Computed values

In4Ca3O9 (R32) by HSE06 → computed band gap E_g 3.1 eV
CuPdV2 (P4/mmm) by PET-OMat-S (machine-learned potential) → volume 13 A^3/atom
Pd6ReMg (I4mm) by PBEsol → formation energy from the elements -0.2 eV per atom
NiSi2P3 (Imm2), +3% [001] uniaxial strain by r2SCAN → computed band gap E_g 0.0 eV
full-Heusler SnCo2Ti by PBEsol → formation energy from the elements -0.4 eV per atom [experiment: formation enthalpy = -154 kJ/mol (powder, 298 K, high-temperature direct synthesis calorimetry)]
In5CoHf (P4/mmm) by PBEsol → K_0 93 GPa
Ti2N2S (Cmc2_1), [001] axis strained by +2%, remaining dimensions unchanged by GW (G₀W₀@r2SCAN) → computed lowest direct band-gap energy E_dir 2.740 eV
HgPtF6 (R-3) by r2SCAN (remark: doubtful) → reciprocal of the direction-averaged inverse hole effective mass 3.061 m0
C10H8 (P21/c) by r2SCAN+rVV10 → volume 9 A^3/atom [experiment: volume = 9.50 Å³/atom (80 K, diffraction)]
SbS (P-3m1), -0.5% (0001) biaxial strain by r2SCAN+D3(BJ) → volume 26 A^3/atom
CrW4NbN6 (P-6m2), non-spin-polarized by r2SCAN (remark: doubtful: the cells may be in different spin or electronic states, so their differences needn't come from the stated change) → E − E(FM start) 431.9 meV per Cr atom
SnAlFe6C2 (Fm-3m) by HISS → magnetic moment per atom 1.3 μB/atom
SnPbSTe (I-4m2) by PBEsol → formation energy from the elements -0.4 eV per atom
Bi2SnHf6 (P-62m), 42% unlike-species pairs, P-62m ordering by rMS-RPBEl (remark: doubtful: it includes the strain energy of another functional's geometry) → formation energy from the elements -0.2 eV per atom
Tl6Zr (Fm-3m) by LDA (remark: without LO-TO splitting) → highest phonon wavenumber at q = 0 (without LO–TO splitting) 136 cm^-1
Sc9In2GaN3 (P-3m1), on the lattice of Ti9In2GaN3 by PBEsol → optical reflectivity at a wavelength of 589 nm 43.59 %, index of refraction at 589 nm 4.229, k at 589 nm 1.627, index of refraction at 193 nm 2.486, k at 193 nm 2.030
AlMgCsP2 (C2/m) by PBEsol → volume 27 A^3/atom
L10 MnGa (P4/mmm), +2% uniaxial strain along [110] by r2SCAN (remark: not the ground state) → DOS near E_F (about ±0.4 eV) 0.755 states/eV per atom, maximum atom-resolved spin moment 2.812 μB
Sr4Sb2S (I4/mmm) by HSE06 → computed band gap E_g 1.4 eV
C9H3Cl2NO2S (C2/c), at p = 4.5 GPa by HSE06+D3 → distance from carbon to the furthest atom in its first coordination sphere 1.411 Å, volumetric strain -19.24 %
ordered In0.6Al0.4P (R3m), -2% (11-20) biaxial strain by PBEsol → reciprocal of the direction-averaged inverse hole effective mass 0.247 m0, elastic strain energy 8.393 meV per atom, mean in-plane stress (negative in compression) -2.906 GPa
Zn8Ag2AuCu3 (Pm) by r2SCAN (remark: doubtful: the cell's symmetry or starting geometry may have kept it from a lower structure) → distance from zinc to the furthest atom in its first coordination sphere 3.098 Å
AlZn2NSe2 (Cmc2_1) by TASK → electron effective mass 0.21 m0
Ce2Se2BrCl (P-4m2), +2% uniaxial strain along [001] by HSE12s → magnetic moment per atom 0.3 μB/atom
ordered GeS0.25Se0.75 (Pm), [010] axis strained by +2%, remaining dimensions unchanged by mBJ → reciprocal of the direction-averaged inverse hole effective mass 1.329 m0
Ir7OsNi2Fe2 (Cmm2) by HSE06 (remark: doubtful) → formation energy from the elements 0.0 eV per atom
C-type Lu2Si2O7 by r2SCAN50 → computed lowest direct band-gap energy E_dir 9.848 eV [experiment: optical gap = 7.15 eV (10 K, exciton peak in synchrotron VUV luminescence excitation)]
ordered Sn2.5Si0.5C2 (R3m) by LDA → computed band gap E_g 0.0 eV
Zn8Pd (I4/mmm) by PBEsol → formation energy from the elements -0.1 eV per atom
CdLaPS (R-3m), [0001], [1-100] shear strain component = +5.4% by PBEsol → reciprocal of the direction-averaged inverse hole effective mass 0.579 m0, elastic strain energy 6.828 meV per atom, σ_shear 1.696 GPa
CrZrMg2N4 (P2/m) by EV93 → DOS near E_F (about ±0.2 eV) 0.292 states/eV per atom, spin polarization ratio near the Fermi energy 99.47 %, maximum atom-resolved spin moment 2.233 μB
InHf4MgC2 (P-6m2) by PBEsol → volume 18 A^3/atom